Calculated properties

| Compound | Symmetry | System | Method | Remark | Result | experimental value |
|---|---|---|---|---|---|---|
| RbScTe2 | P63/mmc, no. 194 | +0.8% biaxial strain in the (0001) plane | DFT (r2SCAN) | - | energy relative to the unstrained cell 0.892 meV/atom; mean in-plane stress, positive in tension 0.514 GPa | - |
| In3AuBi4 | I-42m, no. 121 | - | DFT (r2SCAN) | without LO-TO splitting | top optical phonon 141 cm⁻¹ | - |
| MgZn3Se3Te | P3m1, no. 156 | +1% biaxial strain in the (11-20) plane | DFT (PBEsol) | - | energy relative to the unstrained cell 1.474 meV/atom; mean in-plane stress, positive in tension 0.957 GPa | - |
| La3Zn2Sn2 | Immm, no. 71 | - | hybrid DFT (HSE06) | - | computed band gap 0.0 eV | - |
| Mg3NSb | Pm-3m, no. 221 | - | vdW-DF-cx | - | computed smallest direct gap 1.098 eV | Mg3NSb (Pm-3m): smallest direct gap = 1.3 eV (film, 295 K, optical absorption onset) |
| PtZn2 | I4/mmm, no. 139 | on the lattice of PtAu2 | SCAN | doubtful | mean Fermi velocity 9.433 10⁵ m/s | - |
| BaLaAu2Sn2 | P-3m1, no. 164 | +1.5% uniaxial strain along [0001] | TPSS | - | computed band gap 0.0 eV | - |
| NaBaSF | P4/nmm, no. 129 | +3.6% uniaxial strain along [001], other dimensions held | HSE06+BSE | - | refractive index at 589 nm with excitons 2.123 | - |
| GaAl3P2Sb2 | R3m, no. 160 | - | SevenNet-0 (machine-learned potential) | - | energy of formation -0.3 eV per atom | - |
| MgZnO2 | Cmmm, no. 65 | - | MS1 | - | volume 13 Å³ per atom | - |
| Ti4C3 | Cmmm, no. 65 | - | PET-MAD-S 1.6 (machine-learned potential) | - | volume 12 Å³ per atom | - |
| NaAgPtBr6 | P312, no. 149 | - | optB88-vdW | - | energy of formation -0.8 eV per atom | - |
| PtZnSi4N4 | P42/mcm, no. 132 | - | DFT (PBEsol) | - | volume 29 Å³ per atom | - |
| Ag3SeF | R3, no. 146 | - | AK13 | - | mean electron mass 0.49 electron masses | - |
| Cd6ZnS2Se5 | R3m, no. 160 | - | hybrid DFT (HSE06) | - | computed smallest direct gap 1.589 eV; hole mass (harmonic mean over directions) 0.331 m_e | - |
| Cu2CdHfSe2Te2 | Fmm2, no. 42 | - | DFT (r2SCAN) | doubtful | hole mass (harmonic mean over directions) 0.622 m_e | - |